First-principles data

MgO (Fm-3m), +2% biaxial strain in the (111) plane, other dimensions held by GW (G0W0@PBE) → computed smallest direct gap 6.595 eV; vs experiment: unstrained MgO (Fm-3m): band gap 7.7 eV (direct, optical)
rock salt AgBr (Fm-3m, cubic) by PBE → volume 24.9 Å³ per atom; vs experiment: volume 24.04 Å³/atom (diffraction)
AgTi (P-3m1, trigonal) by PET-OMAD-S (machine-learned potential) → volume 16.7 Å³ per atom; vs experiment: AgTi (P4/mmm): volume 17.17 Å³/atom (diffraction)
cubic Laves phase Pt2Sr by PBEsol → computed band gap 0.00 eV; vs experiment: band gap 0 eV (C15, a metal, no gap)
NbCuRhAl (P4mm) by PET-OMat-S (machine-learned potential) (remark: without LO-TO splitting) → highest zone-center phonon 309 cm⁻¹
rock-salt TiC (Fm-3m), +1.6% biaxial strain in the (001) plane by PET-OMat-S (machine-learned potential) → energy relative to the unstrained cell 8.091 meV/atom, mean in-plane stress, positive in tension 7.661 GPa
PbSr3Se4 (Pm-3m, cubic) by PBEsol → transverse speed of sound in a polycrystal 2.230 km/s, elastic Debye temperature 238.8 K
SnGeSe4 (I-4, tetragonal) by PBEsol → shear modulus (Hill average) 9.20 GPa, Young's modulus (Hill average) 23.06 GPa, elastic constant C11 28.03 GPa, elastic constant C12 1.27 GPa, elastic constant C13 18.97 GPa
YScAlN3 (P3m1) by mBJ → electron effective mass 0.38 electron masses
B2 MgTl (Pm-3m) by PBE → volume 25.0 Å³ per atom; vs experiment: volume 23.88 Å³/atom (diffraction)
B2 CuPd (Pm-3m, cubic) by r2SCAN → mean Fermi velocity 4.452 10⁵ m/s, Drude plasma energy (mean over directions) 5.992 eV, resistivity times mean free path, ρλ (mean over directions) 9.633 10⁻¹⁶ Ω m²
rhombohedral double perovskite IrLaBa2O6 by PBE → magnetic moment 0.20 μB per atom
PtRb2C2 (P-3m1, trigonal) by PBE → lowest optical phonon at the zone centre (negative if imaginary) 34.30 cm⁻¹
AuMgSb (F-43m, cubic) by PET-OMAD-S (machine-learned potential) → shear modulus (Hill average) 22.81 GPa, Young's modulus (Hill average) 61.76 GPa, elastic constant C11 91.45 GPa, elastic constant C12 59.99 GPa, elastic constant C44 29.25 GPa, highest zone-centre vibration of the computed cell 209.2 cm⁻¹
3R-AlCuO2 by vdW-DF → volume 10.6 Å³ per atom; vs experiment: volume 10.04 Å³/atom (diffraction)
L12 Pt3Sn (Pm-3m), at 3 GPa by LDA → density of states within about 0.2 eV of the Fermi level 0.294 states/eV per atom, mean Fermi velocity 3.210 10⁵ m/s
rock salt HfC by PET-MAD-S 1.6 (machine-learned potential) → volume 12.5 Å³ per atom
NaAsCO (R3m, rhombohedral) by r2SCAN (remark: doubtful) → lattice constant c 15.82 Å
Ge2SiC (P-4m2), +1.5% biaxial strain in the (001) plane by GFN1-xTB (tight binding) → volume 18.3 Å³ per atom
delafossite InAgO2, biaxially strained by +2.4% in the (0001) plane by PET-MAD-S 1.6 (machine-learned potential) → volume 15.2 Å³ per atom; vs experiment: unstrained InAgO2 (R-3m): volume 14.63 Å³/atom (diffraction)
Hf2CO (R-3m, rhombohedral) by MACE-MPA-0 (machine-learned potential) → elastic constant C44 93.07 GPa, Poisson's ratio (Hill average) 0.280, longitudinal speed of sound in a polycrystal 5.241 km/s, transverse speed of sound in a polycrystal 2.899 km/s, elastic Debye temperature 417.8 K
NbTi2HfN4 (P-6m2, hexagonal) by PBEsol → bulk modulus 296 GPa
rutile-type IrO2, at 1.5 GPa by PBE → volume 10.9 Å³ per atom; vs experiment: IrO2 (P42/mnm) at ambient pressure: volume 10.68 Å³/atom (diffraction)
HfNbC2 (P4/mmm) by PBEsol → phonon-limited resistivity at 300 K 18.7 μΩ cm
Cu2Mg (P6/mmm, hexagonal) by PET-OMat-S (machine-learned potential) → bulk modulus 80 GPa; vs experiment: Cu2Mg (Fd-3m): bulk modulus 88 GPa (single crystal, 300 K, adiabatic, from single-crystal elastic constants)
AlGa2Zr (Fm-3m, cubic) by SevenNet-l3i5 (machine-learned potential) → lowest optical phonon at the zone centre (negative if imaginary) -52.60 cm⁻¹
Y2C (R-3m, rhombohedral), biaxially strained by +1.5% in the (0001) plane by r2SCAN (remark: doubtful) → Drude plasma energy (mean over directions) 2.049 eV, Drude plasma energy (in the basal plane) 2.358 eV
TiNbCN (P4/mmm) by r2SCAN → elastic constant C13 131.6 GPa, elastic constant C33 656.5 GPa, elastic constant C44 177.3 GPa, Drude plasma energy (mean over directions) 7.474 eV, Drude plasma energy (in the basal plane) 7.423 eV, Drude plasma energy (along c) 7.574 eV
fluorite CeO2, biaxially strained by +2% in the (001) plane by r2SCAN (remark: without LO-TO splitting) → highest zone-center phonon 448 cm⁻¹; vs experiment: unstrained CeO2 (fluorite, Fm-3m): highest zone-centre phonon 465 cm⁻¹
MgZnTe2 (P-4m2) by PET-OMAD-S (machine-learned potential) → elastic constant C44 20.82 GPa, Poisson's ratio (Hill average) 0.327, longitudinal speed of sound in a polycrystal 3.655 km/s, transverse speed of sound in a polycrystal 1.853 km/s, elastic Debye temperature 197.7 K
Cs2PbCl6 (Fm-3m), +2.4% biaxial strain in the (001) plane, other dimensions held by PET-MAD-S 1.6+D3(BJ) (machine-learned potential) → energy relative to the unstrained cell 2.850 meV/atom, mean in-plane stress, positive in tension 0.577 GPa
ZnTe (F-43m, cubic), biaxially strained by -2.4% in the (001) plane by LDA → electron effective mass 0.08 electron masses; vs experiment: unstrained ZnTe (cubic, F-43m): electron mass 0.122 m_e